Calculated properties

formula & space group & case & method & remark & result & experimental value \\
\hline
SrAl2HfO6 & P4/mmm & - & GW (G₀W₀@PBE) & - & calculated band gap 3.6 eV & - \\
SnAl$_4$O$_8$ & C2/m & - & rigid-ion Morse (force field) & - & bulk modulus B 187 GPa & - \\
Ta2NbWC4 & P-6m2 & -2% biaxial strain in the (0001) plane & MACE-MPA-0 (machine-learned potential) & - & V/N 11 A^3/atom & - \\
tantalum dioxide fluoride (TaO$_2$F) & P4$_2$/mmc & - & PBE & doubtful & directional harmonic mean hole mass ⟨1/m$_h$*⟩⁻¹ 2.165 m_0 & - \\
ordered CdSe$_{0.5}$Te$_{0.5}$ & R3m & -1.2% (0001) biaxial strain & PBE & - & strain-induced change in total energy 2.095 meV per atom; mean in-plane normal stress in the tension-positive convention -0.861 GPa & - \\
ordered CuGa$_{0.5}$Al$_{0.5}$O$_2$ & P2/m & - & PBE & - & lowest zone-centre optic mode frequency (negative when imaginary) 89.46 1/cm; average high-frequency dielectric constant 5.632 & - \\
PtHfSSe$_3$ & P3m1 & - & PBE+D3(BJ) & - & stiffness matrix element C33 37.50 GPa; stiffness matrix element C44 17.40 GPa; VRH Poisson's ratio 0.221 & - \\
alpha-trisilicon tetranitride & - & -1% (0001) biaxial strain & PBE & - & mean in-plane normal stress in the tension-positive convention -4.790 GPa & - \\
CoZrAs & F-43m & - & TASK & - & calculated band gap 1.5 eV & - \\
ReMoS$_4$ & Pmma & uniaxially strained by +3% along [010], zero transverse strain & PBE+D3(BJ) & - & calculated band gap 0.0 eV & - \\
TiPdSi2 & Pmc21 & -0.5% biaxial strain in the (100) plane & PBEsol & - & mean density of states in a window of roughly ±0.2 eV centred on E$_F$ 0.439 states/eV per atom; strain-induced change in total energy 0.489 meV per atom; mean in-plane normal stress in the tension-positive convention -0.833 GPa & - \\
ordered Zr$_{0.125}$Ti$_{0.875}$N & P2/m & +1.2% [001] uniaxial strain & AM05 & - & calculated band gap 0.0 eV & - \\
AlSn2N & P63/mmc & on the lattice of InSn2N & LAK & doubtful: the k-mesh, or the interpolation on it, may be too coarse & mean density of states in a window of roughly ±0.2 eV centred on E$_F$ 0.343 states/eV per atom & - \\
Sr2NF & R-3m & - & PBE & doubtful & directional harmonic mean hole mass ⟨1/m$_h$*⟩⁻¹ 2.842 m_0 & - \\
Sn$_2$NaAs$_2$ & R-3m & - & BLYP & - & V/N 29 A^3/atom & volume 25.55 Å³/atom (diffraction) \\
SnPb$_5$Se$_6$ & P2/m & -0.8% (010) biaxial strain & PBE & - & V/N 29 A^3/atom & - \\